First-principles data

When rock-salt GaTe [Fm$\bar{3}$m, no. 225] (biaxially strained by +2.25% in the (001) plane) is calculated with PET-MAD-S 1.6 (machine-learned potential) (remark: without LO-TO splitting), the top optical phonon is 111 cm⁻¹. Experiment gives unstrained GaTe (C2/m) a highest zone-centre phonon of 284 cm⁻¹ (Raman scattering).
We ran MACE-MPA-0 (machine-learned potential) on Ni$_{5}$Al [Cmmm, no. 65] (-1.5% [001] uniaxial strain) (remark: without LO-TO splitting) and found that its top optical phonon is 306 cm⁻¹.
When PbTa$_{2}$O$_{6}$ [P4/mmm, no. 123] (+0.75% [001] uniaxial strain) is calculated with PBEsol (remark: without LO-TO splitting), the top optical phonon is 854 cm⁻¹.
When NiAl2 [Fm-3m] is calculated with PET-OMat-S (machine-learned potential) (remark: without LO-TO splitting), the top optical phonon is 298 cm⁻¹.
When MgZrPdCu [F$\bar{4}$3m, no. 216] is calculated with PBEsol (remark: without LO-TO splitting), the top optical phonon is 269 cm⁻¹.
We ran PET-OMAD-S (machine-learned potential) on BaLaAu$_{2}$Zn$_{2}$ [P$\bar{3}$m1, no. 164] (remark: without LO-TO splitting) and found that its top optical phonon is 146 cm⁻¹.
When Sr5Se4Te [Immm] (+3.6% uniaxial strain along [001], other dimensions held) is calculated with PBEsol (remark: without LO-TO splitting), the top optical phonon is 171 cm⁻¹.
When ordered In$_{0.4}$Ga$_{0.6}$Sb [Imm2, no. 44] is calculated with PET-OMat-S (machine-learned potential) (remark: without LO-TO splitting), the top optical phonon is 201 cm⁻¹.
When Ag2Cu3Al2 [C2/m] (-3% uniaxial strain along [001]) is calculated with PET-MAD-S 1.6 (machine-learned potential) (remark: without LO-TO splitting), the top optical phonon is 293 cm⁻¹.
We ran MACE-MPA-0+D3(BJ) (machine-learned potential) on Ca2MgTeO6 [C2/m] (remark: without LO-TO splitting) and found that its top optical phonon is 741 cm⁻¹.
When LiLaO$_{2}$ [R$\bar{3}$m, no. 166] is calculated with PBEsol (remark: without LO-TO splitting), the top optical phonon is 769 cm⁻¹.
We ran PBEsol on TiRhPtAu [Pmmm] (on the lattice of ZrRhPtAu) (remark: without LO-TO splitting) and found that its top optical phonon is 175 cm⁻¹.
We ran PBEsol on TiBiS2 [P-6m2] (+1.8% shear strain between [11-20] and [0001]) (remark: without LO-TO splitting) and found that its top optical phonon is 411 cm⁻¹.
When ordered Cd$_{0.25}$Hg$_{0.25}$Zn$_{0.5}$Se [Cm, no. 8] (-1% [100] uniaxial strain) is calculated with r²SCAN (remark: without LO-TO splitting), the top optical phonon is 207 cm⁻¹.
When SrCuO2 [Cmcm] (at 7.5 GPa) is calculated with HSE06 (remark: without LO-TO splitting), the top optical phonon is 608 cm⁻¹. Experimentally, SrCuO2 (Cmcm) at ambient pressure has a highest zone-centre phonon of 580 cm⁻¹ (single crystal, polarized far-infrared reflectivity fit).
When ordered Ta$_{0.5}$Nb$_{0.5}$Co$_{2}$Al$_{3}$ [I4/mmm, no. 139] (biaxially strained by -0.5% in the (100) plane) is calculated with PBEsol (remark: without LO-TO splitting), the top optical phonon is 399 cm⁻¹.